Simulation summary

* Ag2TlRbTe2 [P-3m1], P-3m1 ordering, 62% unlike pairs: DFT-r2SCAN average volume per atom 32 Å³ per atom
* AlBN2 [P3m1]: DFT-PBEsol average volume per atom 8 Å³ per atom
* Kr (krypton) [Im-3m]: PBEsol+D3(BJ) average volume per atom 47 Å³ per atom
* InPd2Hf [P4/mmm], uniaxial [100] strain of +1.5%: MS-PBEl average volume per atom 18 Å³ per atom
* CdAg2CsF5 [Immm]: DFT (LDA) average volume per atom 16 Å³ per atom
* Nb6Mg3O11 [P-3m1], ε_biax = +1.5% in the (10-10) plane: DFT-r2SCAN average volume per atom 12 Å³ per atom [experiment: unstrained Nb6Mg3O11 (P-3m1): volume 11.80 Å³/atom (diffraction)]
* SbAlO3 [Cm]: MACE-MPA-0 (machine-learned potential) average volume per atom 13 Å³ per atom
* Sn2H2Cl4 [P2_1/c]: DFT (LDA) (remark: doubtful: it relaxed to a cell whose proportions differ from the given one's by over 8%) average volume per atom 21 Å³ per atom